First-principles data

According to PET-MAD-S 1.6+D3(BJ) (machine-learned potential), rhombohedral InSe has a volume of 29.2 Å³/atom.

At the PBEsol level, monoclinic ZrTiO$_{4}$ (space group #12) shows a formation energy of -3.26 eV/atom. Experiment gives ZrTiO4 (Pbcn) a formation enthalpy of -2024.1 kJ/mol (298 K).

According to PBEsol, rhombohedral Al$_{4}$Cl$_{7}$ (space group #166) (at a pressure of 4 GPa) has a volume of 21.8 Å³/atom.

According to PBE, monoclinic Mg$_{2}$ZnO$_{3}$ (space group #12) (under biaxial strain of -0.75% in the (001) plane) has a longest distance from O to its first shell of neighbours of 2.169 Å and a strain normal to the (001) plane of 0.428 %.

At the GW (G0W0@PBE) level, tetragonal MgZnO$_{2}$ (space group #123) (under biaxial strain of +2% in the (001) plane) shows a computed smallest direct gap of 3.829 eV. Experimentally, MgZnO2 (alloy, P63mc) has a band gap of 4.5 eV (film).

At the PBE level, orthorhombic TiCrO$_{4}$ (space group #31) (+2.25% [010]/[001] shear strain) shows a density of states within about 0.4 eV of the Fermi level of 0.188 states/eV per atom, a spin polarisation near the Fermi level of 100 % and a largest spin moment on one atom of 2.241 μB.

At the GFN1-xTB (tight binding) level, hexagonal W$_{2}$MoSnS$_{8}$ (space group #187) (remark: doubtful: it relaxed to a cell whose proportions differ from the given one's by over 8%) shows a shear modulus (Hill average) of 26.75 GPa, a Young's modulus (Hill average) of 70.99 GPa, an elastic constant C11 of 192.9 GPa, an elastic constant C12 of 48.02 GPa and an elastic constant C13 of 19.44 GPa.

At the PBE level, Ta2O5 (space group Cmmm) (+1% biaxial strain in the (100) plane) (remark: without LO-TO splitting) shows a highest zone-center phonon frequency of 817 cm-1.

According to PBE, tetragonal HfZr$_{3}$O$_{8}$ (space group #115) (under uniaxial strain of -1% in the [001] direction) has a mean transverse strain of 0.098 %.

At the r2SCAN level, rutile-type CaBr$_{2}$ (at a pressure of 2 GPa) shows a mean electron effective mass of 0.75 m_e.

At the GFN1-xTB (tight binding) level, Al5P4As (space group R3m) shows an elastic constant C44 of 31.31 GPa.

At the PET-OMAD-S (machine-learned potential) level, trigonal InGaN$_{2}$ (space group #156) (remark: without LO-TO splitting) shows a highest zone-center phonon frequency of 640 cm-1.

At the r²SCAN+D3(BJ) level, gamma-Ge$_{3}$N$_{4}$ (space group #227) (remark: doubtful: it includes the strain energy of another functional's geometry) shows an energy relative to the P63/m structure of 81.20 meV/atom.

At the LDA level, trigonal InGa$_{3}$Se$_{2}$S$_{2}$ (space group #156) (under biaxial strain of -2.25% in the (0001) plane) shows a computed band gap of 1.18 eV.

According to PBE+U, rhombohedral Cs$_{4}$Mg$_{3}$MnF$_{12}$ (space group #166) has a net magnetic moment of 0.25 μB/atom.

According to PBEsol, orthorhombic Cu$_{3}$GeTe (space group #47) has a density of states within about 0.2 eV of the Fermi level of 0.568 states/eV per atom.

At the PBEsol level, monoclinic Ge$_{15}$Si (space group #6) (at a pressure of 3 GPa) shows a lattice constant a of 6.829 Å, a lattice constant b of 3.955 Å, a lattice constant c of 12.96 Å, a density of 5.303 g/cm³, a mean distance to the nearest neighbour of 2.414 Å and a shortest distance from Si to its first shell of neighbours of 2.386 Å.

At the PBE level, Nb2CSi (space group Pmmn) shows a volume of 14.3 Å³/atom.

At the MACE-MPA-0 (machine-learned potential) level, RbYOSe (space group Pmm2) (remark: doubtful: it relaxed to a cell whose proportions differ from the given one's by over 8%) shows a volume of 30.5 Å³/atom.

According to LDA, rock-salt SnTe (space group #225) has a bulk modulus of 51 GPa. When it is measured, the bulk modulus is 37.8 GPa (isotropic average of measured elastic constants).

According to PBEsol, tetragonal TiVC$_{2}$ (space group #123) has a volume of 9.3 Å³/atom.

According to PBE+U, orthorhombic EuPbSiO$_{4}$ (space group #19) has a volume of 15.2 Å³/atom.

According to PBEsol, wurtzite AlAs (space group #186) has an elastic Debye temperature of 375.4 K. In the lab, AlAs (cubic, F-43m) shows a Debye temperature of 417 K (300 K).

At the PBEsol level, defect chalcopyrite CdGa$_{2}$Te$_{4}$ (space group #82) (under biaxial strain of +1.2% in the (001) plane) shows a volume of 31.6 Å³/atom. When unstrained CdGa2Te4 (I-4) is measured, the volume is 31.32 Å³/atom (diffraction).

According to r2SCAN, B1 InP (remark: doubtful: it includes the strain energy of another functional's geometry) has a formation energy of -0.11 eV/atom. When InP (F-43m) is measured, the formation enthalpy is -88.7 kJ/mol (298 K).

According to PBE, tetragonal BaNi$_{8}$As$_{4}$ (space group #87) has a net magnetic moment of 0.00 μB/atom.

At the r2SCAN level, cubic AlCu (space group #227) (remark: doubtful: it includes the strain energy of another functional's geometry) shows an energy relative to the R-3m order of 47.63 meV/atom.

At the LDA level, tetragonal CuZn (space group #123) shows a volume of 12.0 Å³/atom. When CuZn (Pm-3m) is measured, the volume is 12.77 Å³/atom (diffraction).

At the PBE+U level, CoNiGeO4 (space group C2/m) shows a net magnetic moment of 0.00 μB/atom.

According to PET-OMAD-S (machine-learned potential), orthorhombic In$_{3}$Ga$_{2}$AlSb$_{6}$ (space group #21) (remark: without LO-TO splitting) has a highest zone-center phonon frequency of 296 cm-1.

According to r2SCAN, hexagonal Ge$_{3}$As$_{4}$ (space group #176) has a density of states within about 0.4 eV of the Fermi level of 0.233 states/eV per atom.

According to PBEsol, NiAgCu (space group P3m1) has a formation energy of 0.18 eV/atom.